When BN (hexagonal (layered), P63/mmc) is measured, the smallest direct gap is 6.42 eV (film, 300 K, photocurrent excitation spectroscopy). Within DFT-LDA, w-BN (P63mc) (+3% uniaxial strain along [0001], other dimensions held) is found to have a calculated min. direct gap of 7.502 eV.

Within PBE0@PBE, the hafnium zirconium oxide Hf₃ZrO₈ (#1) ((001)-plane biaxial strain: +0.5%) is found to have a calculated min. direct gap of 7.120 eV.